Computed values

When a neutral phosphorus antisite on the boron site (P_B) in InBPAs (space group Pmm2) (32-atom cell, from the pure elements) is calculated with PET-OMat-S (machine-learned potential), the formation energy is 0.8 eV.

We ran PBEsol on Sc3AuAl2 (space group P4/mmm) and found that its elastic constant C33 is 113.8 GPa, its elastic constant C44 is 72.04 GPa, its Poisson's ratio (Hill average) is 0.304, its longitudinal speed of sound in a polycrystal is 5.070 km/s, its transverse speed of sound in a polycrystal is 2.689 km/s and its elastic Debye temperature is 336.1 K.

When a neutral Ga-on-Mg antisite in MgPd2Ga (space group P4/mmm) (32-atom cell) is calculated with r2SCAN, the density of states within about 0.4 eV of the Fermi level is 0.385 states/eV per atom.

When the (010) MgZn₂S₂Se surface (space group Imm2) (11.8 Å film) is calculated with LDA, the computed smallest direct gap is 2.028 eV.

We ran PBEsol on neutral oxygen at an interstitial site (Oᵢ) in CaPd₄Au₈ (space group C2/m) (26-atom cell, from the pure elements) and found that its formation energy is -0.5 eV.

When the (100) VPtB surface (space group Cmcm) (9.3 Å film) is calculated with HSE06, the work function is 4.7 eV.

When Ba4PI5 (space group P-1) is calculated with r2SCAN, the lattice constant a is 4.926 Å, the lattice constant b is 9.597 Å and the lattice constant c is 11.01 Å.

We ran GAM on a platinum substitutional on gold (Pt_Au) in NbAu₂ (space group P6/mmm) (8.33% Pt) and found that its density of states within about 0.4 eV of the Fermi level is 0.360 states/eV per atom.

We ran SCAN+rVV10 on TaSe₂ (space group R3̄m) and found that its volume is 22 Å³/atom. Experimentally, TaSe2 (P63/mmc) has a volume of 21.67 Å³/atom (diffraction).

When TaV₂Si₆ (space group C222) is calculated with r2SCAN, the density of states within about 0.2 eV of the Fermi level is 0.450 states/eV per atom.

We ran r2SCAN on the (100) Mn₂Fe₅Co surface (space group I4mm) (7.9 Å film) (remark: doubtful) and found that its surface energy is 2.1 J/m2.

When CrB-type ScSi (space group Cmcm) is calculated with HSE06, the density of states within about 0.4 eV of the Fermi level is 0.392 states/eV per atom.

We ran HSE06 on a molybdenum substitutional on cobalt (Mo_Co) in C15 TiCo₂ (1 in 16) and found that its density of states within about 0.4 eV of the Fermi level is 0.819 states/eV per atom.

We ran vdW-DF2 on a zinc substitutional on tin (Zn_Sn) in TiRuIrSn (space group I4̄m2) (1 in 8) and found that its density of states within about 0.4 eV of the Fermi level is 0.399 states/eV per atom.

When the (112̄0) Ga₂Al₂NP₃ surface (space group P3m1) (7.3 Å film) is calculated with HSE06, the computed smallest direct gap is 2.532 eV.

We ran PBEsol on CaFeIrP₂ (space group I4̄m2) and found that its lowest optical phonon at the zone centre (negative if imaginary) is 144.9 cm⁻¹.

We ran PET-OMat-S (machine-learned potential) on TaCo₄Ga₃ (space group I4/mmm) (remark: without LO-TO splitting) and found that its highest zone-center phonon frequency is 246 cm-1.

We ran LDA on the (100) surface of CuInTe2 (space group Pmn21) (4.4 Å film) and found that its computed band gap is 0.7 eV. Measurements on bulk CuInTe2 (chalcopyrite, I-42d) find a band gap of 0.95 eV (298 K).

We ran r2SCAN+rVV10 on the (112̄0) InAlPSb surface (space group R3m) (6.3 Å film) and found that its electron affinity is 4.7 eV.

When the (100) surface of Mn2Pd6Ag (space group C2/m) (8.2 Å film) is calculated with r2SCAN (remark: not the ground state), the surface energy is 1.7 J/m2.

We ran LDA on the (110) NpSe surface (space group Fm3̄m) (6.0 Å film) and found that its density of states within about 0.2 eV of the Fermi level is 4.653 states/eV per atom, its spin polarisation near the Fermi level is 90.33 % and its largest spin moment on one atom is 3.760 μB.

When a neutral vacant magnesium site (Va_Mg) (site 1 of 2) in Mg₄ZrNb₃N₈ (space group R3̄m) (32-atom cell) is calculated with optPBE-vdW (remark: doubtful: the average over energy may be far from the value at the Fermi level itself, and can even change the other way), the density of states within about 0.4 eV of the Fermi level is 0.249 states/eV per atom.

When Mn₃Al₂B₂ (space group Cmmm) is calculated with PET-OMat-S (machine-learned potential), the volume is 10 Å³/atom.

We ran HISS on the (010) ScVO₄ surface (space group P2/c) (10.4 Å film) and found that its electron affinity is 4.9 eV.

When a neutral vacant aluminum site (Va_Al) in In₃AlAs₂Sb₂ (space group Pmm2) (32-atom cell) is calculated with r2SCAN, the computed widest gap near the Fermi level is 0.312 eV and the computed gap between filled and empty levels is 0.000 eV.

When the (110) YScRuAg surface (space group P4mm) (7.0 Å film) is calculated with r2SCAN, the computed band gap is 0.0 eV.

When Ca₂TeF₂ (space group Fmmm) is calculated with PBEsol (remark: doubtful: it relaxed to a cell whose proportions differ from the given one's by over 8%), the volume is 19 Å³/atom.

We ran PET-OMAD-S (machine-learned potential) on the (110) Ca₂MgAu surface (space group P4/mmm) (10.2 Å film) and found that its surface energy is 0.6 J/m2.

When a neutral vacant lithium site (Va_Li) in Li₂HOCl (space group P4mm) (40-atom cell) is calculated with B3PW91, the computed widest gap near the Fermi level is 6.434 eV, the computed gap between filled and empty levels is 0.000 eV, the net spin moment of the cell is 1 μB and the largest spin moment on one atom is 0.280 μB.

We ran LDA on a neutral Ta vacancy (14-fold site) in a sheet of Ta2Se (54-atom cell, Se-rich) (remark: doubtful: it includes the strain energy of another functional's geometry) and found that its formation energy is 2.7 eV.

When Ba₃Sr₃Ca (space group P6₃/m) is calculated with r2SCAN+rVV10+SOC, the density of states within about 0.4 eV of the Fermi level is 1.476 states/eV per atom.

When a neutral magnesium antisite on the platinum site (Mg_Pt) (site 4 of 5) in Mg₄Pt₅Sn₆ (space group Cm) (45-atom cell) is calculated with r2SCAN, the density of states within about 0.4 eV of the Fermi level is 0.367 states/eV per atom.